{"compound": "monoclinic yttrium orthovanadate (YVO₄)", "space_group": "P2/c", "system": "lattice parameters set to InVO₄ values", "observed": "unstrained YVO4 (zircon, I41/amd): band gap 3.8 eV (single crystal, optical absorption and reflectance)", "method": "DFT-HSE06", "computed smallest valence-to-conduction band gap at the same k-point [eV]": 3.741}
{"compound": "Rb4HCl3", "space_group": "Pm-3m", "method": "DFT-r2SCAN", "computed band gap E_g [eV]": 3.73}
{"compound": "rhombohedral In₃NO₃", "space_group": "R3̄m", "method": "HISS", "computed band gap E_g [eV]": 2.13}
{"compound": "orthorhombic Ca₃Lu₂Ni₆Y", "space_group": "Cmmm", "system": "lattice parameters set to Ca₃YLu₂Rh₆ values", "method": "DFT-PBEsol", "D(E) averaged from about 0.4 eV below to about 0.4 eV above E_F [states/eV per atom]": 0.597}
{"compound": "triclinic Au₂HPS₄", "space_group": "P1", "method": "WC", "formation energy from the elements [eV per atom]": -0.09}
{"compound": "rhombohedral BeHg₃S₃Te", "space_group": "R3m", "system": "[11̄00] axis strained by -2.4%, remaining dimensions unchanged", "method": "DFT (LDA)", "strain energy per atom [meV per atom]": 4.170, "uniaxial stress (tension positive) [GPa]": -2.162}
{"compound": "zincblende aluminum arsenide", "observed": "band gap 2.16 eV", "method": "RS-DDH", "computed band gap E_g [eV]": 2.12}
{"compound": "tetragonal Mo₅Sc", "space_group": "P4/mmm", "method": "DFT-r2SCAN", "average volume per atom [Å^3/atom]": 16.4}
{"compound": "monoclinic Ag₅Sn", "space_group": "C2", "system": "(100) in-plane biaxial strain of -2%", "method": "PET-MAD-S 1.6 (machine-learned potential)", "remark": "without LO-TO splitting", "maximum zone-center phonon frequency (no LO-TO splitting) [1/cm]": 166}
{"compound": "YCuOSe", "space_group": "P4/nmm", "method": "PET-OMat-S (machine-learned potential)", "stiffness matrix element C44 [GPa]": 21.61, "VRH Poisson's ratio": 0.314, "polycrystalline longitudinal sound velocity [km s⁻¹]": 4.491, "polycrystalline shear wave velocity [km s⁻¹]": 2.340, "Debye temperature Θ_D from the average sound velocity [K]": 305.8}
{"compound": "BiSeO", "space_group": "I4/mmm", "system": "+1% uniaxial strain along [001]", "method": "PET-OMat-S (machine-learned potential)", "strain energy per atom [meV per atom]": 0.596, "uniaxial stress (tension positive) [GPa]": 0.889}
{"compound": "ε-tantalum mononitride", "space_group": "P6̄2m", "system": "pressurized to 6 GPa", "method": "DFT-HSE06", "wavenumber of the lowest-lying optical phonon at the Brillouin zone centre (negative if imaginary) [1/cm]": 156.4}
{"compound": "tetragonal Rh₃TiY₂", "space_group": "P4/mmm", "system": "lattice parameters set to Sc₂TiRh₃ values", "method": "DFT-r2SCAN", "mean nearest-neighbour distance [Å]": 2.705, "mean distance between the yttrium site and the 14 closest atoms [Å]": 2.978}
{"compound": "hexagonal CaPRh", "space_group": "P6̄m2", "method": "DFT-PBEsol", "formation energy from the elements [eV per atom]": -0.98}
{"compound": "tetragonal NiRuW₂", "space_group": "P4/mmm", "method": "AM05", "D(E) averaged from about 0.2 eV below to about 0.2 eV above E_F [states/eV per atom]": 0.567, "Fermi velocity averaged over the Fermi surface [10⁵ m/s]": 4.999}
{"compound": "Ga2TeS", "space_group": "R3m", "method": "HSE06+D3(BJ)", "formation energy from the elements [eV per atom]": -0.53}